Calculated properties

Task: estimate the rVV10 result for C2H18CdN2O12S2 [P-1] (at p = 1 GPa).
Answer: volume 9 Å³/atom
Experimentally, C2H18CdN2O12S2 (P-1) at ambient pressure has a volume of 9.09 Å³/atom (293 K, diffraction).

Task: estimate the MACE-MPA-0 (machine-learned potential) result for Ti2AuAg [Pmm2].
Answer: volume 17 Å³/atom

Task: estimate the HISS+SOC result for TaRu2Al2Ge [I4/mmm].
Answer: volume 14 Å³/atom

Task: estimate the r²SCAN result for Ti2FeCo9 [P4/mmm] (remark: doubtful).
Answer: volume 11 Å³/atom

Task: estimate the r²SCAN+rVV10 result for KMgBiI6 [P312] (under biaxial strain of +1% in the (0001) plane).
Answer: volume 43 Å³/atom

Task: estimate the PBEsol result for MgIn2S3 [P-3m1].
Answer: volume 20 Å³/atom

Q: What does rigid-ion Morse (force field) give for Li14Mn2O9 [P-3] (under biaxial strain of +3% in the (0001) plane)?
A: The volume is 10 Å³/atom.

Task: estimate the PBEsol result for MnFe4Co3 [Pmm2] (remark: doubtful).
Answer: volume 10 Å³/atom

Task: estimate the r²SCAN result for monoclinic NiWO4 (+3% [010] uniaxial strain).
Answer: volume 11 Å³/atom
Experimentally, unstrained NiWO4 (P2/c) has a volume of 10.65 Å³/atom (diffraction).

Q: What does rVV10 give for C6Cl4O2 [P21/c] (under biaxial strain of +4.5% in the (001) plane)?
A: The volume is 17 Å³/atom.
As measured, unstrained C6Cl4O2 (P21/c) has a volume of 16.71 Å³/atom (123 K, diffraction).

Task: estimate the PBEsol result for Pt3Ni5 [I-4m2].
Answer: volume 12 Å³/atom

Q: What does EAM (force field) give for NiAg4Al5 [P3m1] (under biaxial strain of -2% in the (0001) plane) (remark: doubtful: it relaxed to a cell whose proportions differ from the given one's by over 8%)?
A: The volume is 16 Å³/atom.